Calculated properties

Within PET-MAD-S 1.6 (machine-learned potential), PbMgSeTe (space group R3m) (remark: without LO-TO splitting) is found to have a top optical phonon of 204 cm⁻¹.
WSiO4 (space group Pnc2) was studied in PET-MAD-S 1.6 (machine-learned potential) (remark: without LO-TO splitting), where its top optical phonon equals 856 cm⁻¹.
TaNbSi2 (space group R-3m) was studied in MACE-MPA-0 (machine-learned potential) (remark: without LO-TO splitting), where its top optical phonon equals 353 cm⁻¹.
Within optB88-vdW, osbornite (TiN) (under biaxial strain of +2.25% in the (001) plane) (remark: without LO-TO splitting) is found to have a top optical phonon of 530 cm⁻¹.
When GeBi2Te4 (R-3m) is measured, the highest zone-centre phonon is 159.8 cm⁻¹ (single crystal, 4 K, Raman scattering). Within SevenNet-0 (machine-learned potential), GeBi2Te4 (space group I-4m2) (remark: without LO-TO splitting) is found to have a top optical phonon of 102 cm⁻¹.
Within PET-OMat-S (machine-learned potential), ZrNbFe2 (space group Amm2) (remark: doubtful: it relaxed to a cell whose proportions differ from the given one's by over 8%; without LO-TO splitting) is found to have a top optical phonon of 220 cm⁻¹.
Within PET-OMat-S (machine-learned potential), IrIn (space group Pm-3m) (+3% biaxial strain in the (001) plane) (remark: without LO-TO splitting) is found to have a top optical phonon of 146 cm⁻¹.
Within MACE-MPA-0 (machine-learned potential), SrSnHf2O6 (space group P4/mmm) (remark: without LO-TO splitting) is found to have a top optical phonon of 768 cm⁻¹.
Within PBEsol, NaBiF2Br2 (space group P4mm) (under biaxial strain of -1% in the (001) plane) (remark: without LO-TO splitting) is found to have a top optical phonon of 298 cm⁻¹.
In the lab, unstrained InAs (F-43m) shows a highest zone-centre phonon of 215 cm⁻¹ (polycrystal, far-infrared reflectivity). NaCl-type InAs (+1.6% biaxial strain parallel to (111), zero out-of-plane strain) was studied in r2SCAN (remark: without LO-TO splitting), where its top optical phonon equals 101 cm⁻¹.
PbSiC2 (space group P3m1) was studied in PBEsol (remark: without LO-TO splitting), where its top optical phonon equals 796 cm⁻¹.
Within MACE-MPA-0 (machine-learned potential), SrBaZr2O6 (space group Fm-3m) (remark: without LO-TO splitting) is found to have a top optical phonon of 780 cm⁻¹.